Calculated properties

We ran optPBE-vdW on GdNiAl$_4$Ge$_2$ in R$\bar{3}$m (remark: doubtful: it includes the strain energy of another functional's geometry) and found that its energy of formation is -0.53 eV/atom.

When Cr$_3$Pd in Pm$\bar{3}$n is calculated with optB88-vdW (remark: doubtful: it includes the strain energy of another functional's geometry), the energy of formation is 0.25 eV/atom.

We ran hybrid DFT (HSE06) on Mg2LiAlTe4 in I-42m and found that its energy of formation is -0.94 eV/atom.

We ran DFT (r2SCAN) on Co in Fm$\bar{3}$m and found that its elastic constant C12 is 177.5 GPa, its elastic constant C44 is 168.8 GPa, its largest spin moment on one atom is 1.877 μB, its Poisson's ratio (Hill average) is 0.283, its longitudinal speed of sound in a polycrystal is 6.312 km/s and its transverse speed of sound in a polycrystal is 3.470 km/s. As measured, it has a C12 of 160 GPa (298 K), a C44 of 92 GPa (298 K) and a Poisson's ratio of 0.337 (β (fcc), 298 K). As measured, Co (P63/mmc) has a longitudinal speed of sound of 5.88 km/s (293 K) and a transverse speed of sound of 3.1 km/s (293 K). As measured, Co (cubic close-packed (fcc), nanocrystalline, Fm-3m) has an ordered moment of 1.8 μB (film, 21.6 nm, for Co, 300 K, SQUID magnetometry).

When Ta$_4$Os$_2$NiPdSn$_4$ in I$\bar{4}$ ((001) plane strained biaxially by +1.5%) is calculated with r2SCAN0+SOC, the calculated smallest direct gap is 1.940 eV.

When Ir$_2$SnPb$_7$ in Cm (+1.5% biaxial strain parallel to (001), zero out-of-plane strain) is calculated with DFT (r2SCAN), the mean distance to the nearest neighbour is 2.856 Å, the shortest distance from Sn to its first shell of neighbours is 2.726 Å and the longest distance from Sn to its first shell of neighbours is 2.726 Å.

We ran HISS on perfluoronaphthalene (C$_{10}$F$_8$) and found that its calculated band gap is 4.26 eV.

We ran hybrid DFT (HSE06) on NbV3O10 in P1 (at 1.5 GPa) and found that its calculated smallest direct gap is 3.253 eV.

We ran HSE06+D3 on C$_4$H$_6$O$_2$Se$_2$ in P$\bar{1}$ (at the lattice parameters of C$_4$H$_6$O$_2$S$_2$) and found that its calculated band gap is 2.83 eV.

We ran rSCAN on zinc-blende SrO in F$\bar{4}$3m (remark: doubtful: it includes the strain energy of another functional's geometry) and found that its energy relative to the rocksalt structure is 212.1 meV/atom.

We ran DFT (LDA) on BiAlF$_6$ in R$\bar{3}$ and found that its energy of formation is -3.15 eV/atom.

We ran HSE06+D3 on C18H16Cl2N4Pd in P-1 (at 0.5 GPa) and found that its calculated band gap is 4.21 eV.

We ran DFT (r2SCAN) on half-Heusler NbIrGe in F-43m and found that its volume is 17.9 Å³/atom. Experimentally, NbIrGe (Pnma) has a volume of 15.52 Å³/atom (diffraction).

We ran HSE03 on Ir2As3N in P21 and found that its calculated smallest direct gap is 0.770 eV.

When CdMg$_4$S$_2$Se$_3$ in Imm2 is calculated with r2SCAN+rVV10, the energy of formation is -1.38 eV/atom.

We ran DFT (r2SCAN) on Hf2Zr2TiO10 in R3m and found that its energy of formation is -3.64 eV/atom.

When LaNi$_3$PtGa$_6$ in Amm2 is calculated with DFT (r2SCAN), the volume is 15.6 Å³/atom.

We ran DFT (PBEsol) on HfNi$_4$Cd in F$\bar{4}$3m and found that its lowest optical phonon at the zone centre (negative if imaginary) is 116.8 cm⁻¹.

When In$_2$Ge in Fm$\bar{3}$m is calculated with DFT (PBEsol) (remark: without LO-TO splitting), the top optical phonon is 121 cm-1.

When Hf$_3$Si$_4$C$_2$Ge$_5$ in R3m is calculated with DFT (r2SCAN), the volume is 18.9 Å³/atom.

When Mg$_2$AlBiO$_6$ in R3 is calculated with hybrid DFT (HSE06), the mean electron mass is 0.43 m_e.

When W$_2$Ta$_3$C$_5$ in R$\bar{3}$m (at the lattice parameters of W$_2$Zr$_3$C$_5$) is calculated with DFT (PBEsol), the density of states within about 0.2 eV of the Fermi level is 0.423 states/eV per atom.

We ran optPBE-vdW on Rh$_2$NiSe$_6$ in C2/m and found that its density of states within about 0.2 eV of the Fermi level is 0.414 states/eV per atom.

We ran PET-OMat-S (machine-learned potential) on Cu$_2$InSn in Pmmn (initialized in the P21/m phase) and found that its volume is 19.2 Å³/atom.